When BaTiGe3O9 [P-6c2] (ion: Cu, by: interstitial, directions: 1) is calculated with r2SCAN (on a learned potential's structures, which DFT didn't relax again where its forces were small, with any size correction from that potential's own relaxations), the Em(Cu_i) is 1.56 eV.
When CaYCuCl6 [P312] is calculated with r2SCAN+rVV10, the average volume per atom is 25.2 Å³/atom.
When BaSSe [C2/m, #12] is calculated with r2SCAN+rVV10, the ΔEf is -1.63 eV/atom.
We ran GGA-PBE on CsRh₂Si₂ [I4/mmm, #139] and found that its ΔEf is -0.51 eV/atom.
We ran vdW-DF3-opt2 on BiCl₂I [C2, #5] and found that its density ρ is 4.71 g/cm^3.
We ran VASP (HSE06, coarse mesh) on Ga3InAs3Sb at −2% strain and found that its log₁₀ Cn (direct Auger) is -29.21 cm⁶/s, its log10 of the phononless hole Auger coefficient is -28.20 cm⁶/s and its lowest indirect valley (X or L) energy above the direct valley is 0.369 eV.
We ran r²SCAN on O₁₂WY₆ [R3̄, #148] and found that its average volume per atom is 13.5 Å³/atom. Measurements on it find a volume of 13.48 Å³/atom (diffraction).
When the (110) surface of A15 Mo3Al [Pm-3n] is calculated with r²SCAN, the specific surface energy is 3.05 J m⁻².